Measurements on Cd0.2Zn0.8Se (alloy, zincblende, F-43m) find a band gap of 2.37 eV (film, 300 K, spectroscopic ellipsometry). Calculations on ordered Cd0.2Zn0.8Se (I-4m2) with DFT (LDA) yield a calculated minimum direct band gap of 0.994 eV. Calculations on a sheet of LiO4I (I41/a) (4 layers) with PBEsol+D3(BJ) yield a calculated minimum direct band gap of 1.941 eV. As measured, bulk Y2O3 (Ia-3) has a band gap of 5.6 eV (approximate). With HSE06@PBE, we obtain for the (11-20) surface of A-type yttrium sesquioxide (P-3m1) (9.2 Å thick film) a calculated minimum direct band gap of 4.147 eV. Calculations on the (11-20) surface of HgMgTe2 (R3m) (4.6 Å film) with HSE06@PBE yield a calculated minimum direct band gap of 2.641 eV. In the lab, bulk TiO2 (anatase, I41/amd) shows a smallest direct gap of 3.98 eV (experiment quoted from earlier work). With DFT-PBE, we obtain for the (010) surface of TiO2 (Pnma) (3.8 Å film) a calculated minimum direct band gap of 3.602 eV. In experiments on MgTe (F-43m), the band gap is 3.6 eV. Calculations on magnesium telluride (Fm-3m) with DFT (LDA) yield a calculated minimum direct band gap of 2.128 eV. With DFT (LDA), we obtain for the (11-20) surface of CaGaAl2As (P3m1) (4.2 Å thick film) a calculated minimum direct band gap of 0.714 eV. Calculations on a freestanding sheet of Ge3H (H → Br in the outermost H layer) with hybrid DFT (HSE06) yield a calculated minimum direct band gap of 0.604 eV. Calculations on the (11-20) surface of ordered InP0.5Sb0.5 (R3m) (6.6 Å thick film) with RPBE yield a calculated minimum direct band gap of 0.610 eV. Calculations on the (010) surface of In2AlP3 (Imm2) (12.2 Å thick film) with DFT-PBEsol yield a calculated minimum direct band gap of 1.545 eV. As measured, SrBiS2F (P4/nmm) has an optical gap of 1.07 eV (at an unstated temperature, by optical absorption, on a powder). With HSE06@PBE, we obtain for a sheet of SrBiS2F (P4/nmm) (1 layer) a calculated minimum direct band gap of 1.210 eV. Calculations on the (110) surface of Ga3P2As (Cmc21) (11.4 Å film) with DFT-PBEsol yield a calculated minimum direct band gap of 1.569 eV. Measurements on bulk BaS (NaCl type, Fm-3m) find a smallest direct gap of 3.94 eV (single crystal, 2 K, direct gap at X point). With PBE+D3(BJ), we obtain for the (001) surface of rock salt barium monosulfide (Fm-3m) (12.9 Å thick film) a calculated minimum direct band gap of 2.063 eV. With HSE06@PBE, we obtain for InAlO3 (R3c) a calculated minimum direct band gap of 4.037 eV. When bulk InGaZnO4 (R-3m) is measured, the band gap is 3.27 eV (powder, optical gap). Calculations on the (11-20) surface of indium gallium zinc oxide (R3m) (4.9 Å thick film) with hybrid DFT (HSE06) yield a calculated minimum direct band gap of 2.727 eV. As measured, bulk HfO2 (phase not stated) has a smallest direct gap of 5.9 eV. With DFT-PBEsol, we obtain for the (001) surface of hafnium(IV) oxide (Pbca) (15.2 Å thick film) a calculated minimum direct band gap of 3.668 eV. With DFT-PBE, we obtain for ordered W0.5Mo0.5O2 (Cm) a calculated minimum direct band gap of 1.420 eV. With vdW-DF2, we obtain for a sheet of Janus SnSSe (P3m1) (1 layer) a calculated minimum direct band gap of 1.356 eV. Calculations on MgSn3O4 (Pmm2) with HSE06@PBE yield a calculated minimum direct band gap of 2.496 eV. Calculations on a freestanding sheet of AsSbSTe2 (R3m) (1L) with PBE0@PBE yield a calculated minimum direct band gap of 1.851 eV. When GaSb (F-43m) is measured, the band gap is 0.73 eV (zincblende, 300 K). Calculations on zinc blende gallium(III) antimonide (F-43m) with DFT (r2SCAN) (remark: doubtful: the gap is so narrow that the bands may be crossed or inverted) yield a calculated minimum direct band gap of 0.099 eV. Calculations on the (100) surface of ordered Sr0.5Ca0.5H2 (Pmn21) (5.6 Å thick film) with optB88-vdW yield a calculated minimum direct band gap of 3.592 eV. Calculations on the (11-20) surface of ordered Ga0.5Al0.5N (P3m1) (7.9 Å thick film) with HSE06@PBE yield a calculated minimum direct band gap of 3.288 eV. With HSE06@PBE, we obtain for Cd3SSeTe (Imm2) a calculated minimum direct band gap of 1.134 eV.